TiRuS2I2 [Imm2, orthorhombic] by r²SCAN+rVV10 → density 5.40 g/cm³, energy above competing phases 51 meV/atom, cohesive energy 4.33 eV/atom
lithium gallate [P3121, trigonal] by HSE06 → computed band gap 4.9 eV; vs experimental value: LiGaO2 (Pna21): band gap 5.2 eV
BaZnSi [P63/mmc, hexagonal] by HSE06 → volume 27 Å³/atom; vs experimental value: volume 26.90 Å³/atom (diffraction)
NaRh2As2 [I4/mmm, tetragonal] by r2SCAN → formation energy -0.6 eV/atom
Hf4Ir7Si6 [Im-3m] by r2SCAN → density 14.28 g/cm³, energy above competing phases -26 meV/atom, cohesive energy 7.12 eV/atom, states at Fermi level 0.20 per eV per atom
NbV2O6 [Pmn21, orthorhombic] by PBE+U → largest atomic moment 1.18 μB, magnetisation 0.35 T, size of the spin polarisation at Fermi level 100 %
Rb2MnCl5 [P4/mmm] by r²SCAN+U → volume 31 Å³/atom
TaNi2Te3 [P21/m, monoclinic] by PBEsol+DMFT at 600 K with a fixed double counting → magnetic ions' share of the states at the poorer edge of the gap by DMFT, taken as 0 if there is no gap or a wide band sets it 0.0 %
VMnFeSi [P4/nmm] by PBE → density 7.08 g/cm³, energy above competing phases -53 meV/atom, cohesive energy 5.24 eV/atom, states at Fermi level 0.14 per eV per atom
cubic barium zirconate [Pm-3m, cubic] by r²SCANh → computed least direct gap 4.82 eV, density 6.22 g/cm³, energy above competing phases -53 meV/atom; vs experimental value: smallest direct gap 4.86 eV (cubic perovskite, UV-visible transmittance), density 6.26 g/cm³ (cubic, theoretical (X-ray) density)
copper(II) chromate [Cmcm, orthorhombic] by r2SCAN → largest atomic moment 0.68 μB, magnetisation 0.00 T, lead of parallel spins over the best other order -6 meV per magnetic atom
iron oxybromide [P21/c, monoclinic] by r²SCAN+rVV10 → computed band gap 1.3 eV
P2H4Cl2 [Cm, monoclinic] by r²SCAN+D4 → density 1.63 g/cm³, energy above competing phases 71 meV/atom
B5SeS4 [R-3m, rhombohedral] by r2SCAN → density 2.89 g/cm³, energy above competing phases 29 meV/atom, cohesive energy 4.93 eV/atom
BaCuFeO3 [C2/c] by r2SCAN → formation energy -1.8 eV/atom
nickel orthotellurate [R-3, rhombohedral] by r²SCAN+U → largest atomic moment 1.72 μB, magnetisation 0.00 T, lead of parallel spins over the best other order -7 meV per magnetic atom; vs experimental value: Ni3TeO6 (R3): ordered moment 2.03 μB (for Ni, neutron powder diffraction)
Cs2NbF6 [C2/m, monoclinic] by PBE → formation energy -3.0 eV/atom
BiSb2S2 [C2/m, monoclinic] by r²SCAN+D4 → volume 28 Å³/atom
bismuth indate [Pnma, orthorhombic] by HSE06 → computed least direct gap 3.79 eV, computed band gap with spin-orbit coupling 3.37 eV, density 9.04 g/cm³, energy above competing phases 59 meV/atom
CsK4 [I4/mmm] by r2SCAN → density 1.06 g/cm³, cohesive energy 0.76 eV/atom
As4S7 [Cm] by r²SCAN+D4 → net magnetic moment 0.0 μB/atom
Li9Ge2 [C2/m, monoclinic] by PBEsol → net magnetic moment 0.0 μB/atom
monoclinic vanadium sesquioxide by r²SCAN+U → shear modulus 97.6 GPa, Young's modulus 255 GPa; vs experimental value: V2O3 (α-Al2O3 type (trigonal), R-3c): shear modulus 81.2 GPa (single crystal, 298 K, Hill average, ultrasonic pulse)
Cs4CaNi3F12 [R-3m, rhombohedral] by r2SCAN (remark: the magnetic order is undecided) → largest atomic moment 1.71 μB, magnetisation 0.21 T, lead of parallel spins over the best other order 0.0 meV per magnetic atom